vdW-DF gives BaZrSiO5 (space group C2/c) a volume of 15.0 Å³ per atom.
HSE gives tetragonal ScPd4AlGa2 (space group #123) a volume of 15.2 Å³ per atom.
r²SCAN predicts that orthorhombic Ge3Si2C3 (space group #42) has a volume of 13.4 Å³ per atom.
PET-OMat-S+D3(BJ) (machine-learned potential) predicts that monoclinic ZrS3 (space group #11) has a volume of 20.2 Å³ per atom.
MS0 gives orthorhombic SiN (space group #58) a volume of 12.5 Å³ per atom.
r2SCAN+rVV10 gives NbV2In (space group P4/mmm) a volume of 16.3 Å³ per atom.
r²SCAN predicts that monoclinic MgSnP2O8 (space group #12) (-0.5% (100) biaxial strain) has a volume of 11.3 Å³ per atom.
GGA-PBEsol predicts that orthorhombic HfSi2GeO8 (space group #35) has a volume of 9.4 Å³ per atom.
GGA-PBEsol gives hexagonal Cr3N (space group #187) a volume of 9.7 Å³ per atom.
HSE predicts that orthorhombic ZrGaInAl (space group #47) has a volume of 18.9 Å³ per atom.
LDA predicts that trigonal GeSi3 (space group #156) (at p = 4 GPa) has a volume of 19.6 Å³ per atom.
GGA-PBEsol predicts that tetragonal CaAuPtGe2 (space group #119) has a volume of 19.4 Å³ per atom.
HSE12s+SOC gives orthorhombic InGaSb2 (space group #25) a volume of 25.5 Å³ per atom.
r²SCAN gives orthorhombic InAlN2 (space group #25) a volume of 12.8 Å³ per atom.
r2SCAN+D3(BJ) gives rhombohedral Sb4Al3PAs6 (space group #160) a volume of 28.9 Å³ per atom.
r²SCAN predicts that cubic CsKRbIrH6 (space group #216) has a volume of 16.7 Å³ per atom.
vdW-DF-cx gives cubic Na3Sb (space group #225) (+1% axial strain in the [001] direction) a volume of 26.9 Å³ per atom. As measured, unstrained Na3Sb (P63/mmc) has a volume of 29.48 Å³/atom (diffraction).
r²SCAN predicts that tetragonal K2BeGeTe4 (space group #82) (+1% (001) biaxial strain) has a volume of 34.1 Å³ per atom.
GGA-PBEsol predicts that orthorhombic CsAuZnSe2 (space group #67) has a volume of 28.0 Å³ per atom.
GGA-PBEsol predicts that monoclinic YSc3O8 (space group #8) has a volume of 11.0 Å³ per atom.
WC gives CaRuZn2 (space group P4/mmm) a volume of 16.9 Å³ per atom.
PET-OMat-S (machine-learned potential) predicts that orthorhombic GaAl2P2N (space group #44) has a volume of 17.1 Å³ per atom.
HSE predicts that rhombohedral Sr2LaBiO6 (space group #148) has a volume of 16.0 Å³ per atom.
PET-OMat-S (machine-learned potential) gives orthorhombic MgRuIn (space group #47) a volume of 21.0 Å³ per atom.